Simulation summary

In experiments on K3Pt2O4 (Cmcm), the volume is 18.21 Å³/atom (diffraction).
Q: What does r2SCAN give for K3Pt2O4 [Cmcm]?
A: The atomic volume is 18.0 Å³/atom.